PBEsol+DMFT run on S2 Se2 Sn1 V1 (space group P-3m1) finished: calculated bandgap energy = 0.0 eV
hybrid DFT (HSE06) run on Fe17 La2 (space group R-3m), ε_biax = +2% in the (0001) plane, all other strains zero finished: calculated bandgap energy = 0.0 eV
hybrid DFT (HSE06) run on C1 Fe6 N2 (space group P-31m), under 15 GPa finished: calculated bandgap energy = 0.0 eV
hybrid DFT (HSE06) run on Cd3 Pb1 S4 (space group Pm-3m) finished: calculated bandgap energy = 0.0 eV
AM05 run on Cu2SnSb (space group P-6m2) finished: calculated bandgap energy = 0.0 eV
hybrid DFT (HSE06) run on La4 O10 Ti1 Zr1 (space group Amm2) finished: calculated bandgap energy = 4.8 eV
SCAN+rVV10 run on Cd2 Ge1 P4 Si1 (space group I-4) finished: calculated bandgap energy = 1.6 eV
HISS run on Co1 Fe1 Si1 (space group Pnma) finished: calculated bandgap energy = 0.0 eV
rSCAN run on Al3 Pt1 Ta1 Ti1 (space group P-3m1), P-3m1 atomic arrangement with 62% mixed pairs finished: calculated bandgap energy = 0.0 eV
hybrid DFT (HSE06) run on 2H delafossite AgAlO2, [0001]–[11-20] shear strain: +6.75% finished: calculated bandgap energy = 2.9 eV [lab value: unstrained AgAlO2 (Pna21): band gap 2.95 eV (powder)]
PBEsol+SOC run on Ga4 Mn1 (space group Im-3m), (110)-plane biaxial strain: -1% (remark: not the ground state) finished: calculated bandgap energy = 0.0 eV [lab value: unstrained Ga4 Mn1 (Im-3m): band gap 0 eV (a metal, no gap)]
WC run on In1 Mg2 O6 Sb1 (space group R3) finished: calculated bandgap energy = 2.4 eV
PBEsol+SOC run on Co1 Ir3 (space group I4/mmm), +2% [001] uniaxial strain finished: calculated bandgap energy = 0.0 eV
DFT (r2SCAN) run on Au2ZnSiSe2Te2 (space group C2) finished: calculated bandgap energy = 1.2 eV
DFT-PBEsol run on PbGeSe2 (space group R-3m) finished: calculated bandgap energy = 0.0 eV
N12-SX run on Ge3 S2 Te4 (space group P3m1), under 2 GPa finished: calculated bandgap energy = 0.0 eV